Computed values

CHGNet 0.3.0 (machine-learned potential) gives CuPdSr₂ in R3m, rhombohedral (-3% biaxial strain in the (11-20) plane, other dimensions held) a lowest zone-centre optic mode frequency (negative when imaginary) of 48.89 cm-1.
rMGGAC predicts that Ba₄PBiO in I4mm, tetragonal (+1.5% shear strain between [100] and [001]) has a calculated bandgap energy of 1.09 eV.
r2SCAN predicts that Al₂GaScN₄ in P4̄2m, tetragonal (-4.5% uniaxial strain along [001], other dimensions held) has a calculated minimum direct energy gap of 4.058 eV.
r2SCAN gives CoLaAs in I4₁md, tetragonal a theoretical density of 7.111 g/cc, a ⟨d_NN⟩ of 2.649 angstrom, an a of 4.168 angstrom, a unit-cell edge length c of 14.66 angstrom and an average distance from the Co site to its 3 nearest neighbors of 2.426 angstrom.
Hartree-Fock gives Ti₂SrCa₂O₇ in I4/mmm, tetragonal a calculated bandgap energy of 12.24 eV.
HSE06 predicts that CaNaP in P6̄2m, hexagonal has a calculated minimum direct energy gap of 2.065 eV and a direction-averaged hole mass m_h (harmonic mean) of 0.469 m₀.
PBEsol gives In₇PAs₆ in R3m, rhombohedral (+2% uniaxial strain along [11-20]) a cell volume per atom of 28.0 Å^3/atom.
PBEsol predicts that Ga₄PAs₂Sb in R3m, rhombohedral has an arithmetic mean of the Voigt and Reuss shear moduli of 37.19 GPa, an isotropic Young's modulus in the Voigt–Reuss–Hill (VRH) scheme of 93.92 GPa, an elastic constant C11 of 119.0 GPa, an elastic constant C12 of 44.71 GPa, an elastic constant C13 of 32.81 GPa and an elastic constant C33 of 134.7 GPa.
TM predicts that Cs₃PS₃ in R3m, rhombohedral (+1.5% uniaxial strain along [1-100]) has an energy relative to the unstrained structure of 0.429 meV/atom and a tension-positive uniaxial stress of 0.302 GPa.
PBEsol predicts that RhPtB₂ in I4̄m2, tetragonal (at 3 GPa) (remark: without LO-TO splitting) has a highest optical phonon frequency at Γ of 821 cm-1.
PBEsol gives Al₅AgY₃ in P6̄2m, hexagonal a ρ(300 K) of 36.1 micro-ohm cm.
PBEsol gives Zn₄Au₂Pt₃Rh₃ in I4/mmm, tetragonal (remark: without LO-TO splitting) a highest optical phonon frequency at Γ of 245 cm-1.
TM gives MgYRhCu in F-43m a mean density of states in a window of roughly ±0.2 eV centred on E_F of 0.620 states/eV per atom and a Fermi-surface average of v_F of 5.440 10⁵ m/s.
HSE06 predicts that chalcopyrite SnCdAs₂ (+0.8% biaxial strain in the (110) plane) has a cell volume per atom of 28.6 Å^3/atom.
PBEsol gives MgSnN2 in P3m1 a bulk modulus of 123 GPa.
HSE06 gives ZnBe₃SeTe₃ in Pm, monoclinic (+2% biaxial strain in the (100) plane) a maximum first-shell Se–neighbour separation r_max of 2.485 angstrom and an ε_zz (z normal to the (100) plane) of -0.899 %.
r2SCAN predicts that GaIn₃AsSb₃ in R3m, rhombohedral (remark: without LO-TO splitting) has a highest optical phonon frequency at Γ of 211 cm-1.
PBEsol gives PtHfSi in P6₃mc, hexagonal a mean density of states in a window of roughly ±0.2 eV centred on E_F of 0.224 states/eV per atom, an arithmetic mean of the Voigt and Reuss shear moduli of 78.60 GPa, an isotropic Young's modulus in the Voigt–Reuss–Hill (VRH) scheme of 205.4 GPa, an elastic constant C11 of 300.4 GPa, an elastic constant C12 of 158.7 GPa and an elastic constant C13 of 118.0 GPa.
r2SCAN predicts that NbScPb₂O₆ in R3̄, rhombohedral has a direction-averaged hole mass m_h (harmonic mean) of 0.669 m₀.
LDA gives WY₆O₁₂ in R3̄, rhombohedral (-1.2% uniaxial strain along [0001]) a calculated bandgap energy of 3.19 eV.
r2SCAN predicts that zinc-blende ZnS (+2% uniaxial strain along [001]) has a cell volume per atom of 19.7 Å^3/atom. Measurements on unstrained ZnS (F-43m) find a volume of 19.09 Å³/atom (diffraction).
PBE0 gives AlAgSe₂ in P3m1, trigonal (-1.5% uniaxial strain along [1-100]) a cell volume per atom of 21.3 Å^3/atom. When unstrained AlAgSe2 (I-42d) is measured, the volume is 23.83 Å³/atom (diffraction).
LDA gives AgPdC₂ in R3̄m, rhombohedral a calculated bandgap energy of 0.00 eV.
SCAN predicts that AlNb₂C in R3m, rhombohedral has a cell volume per atom of 14.4 Å^3/atom.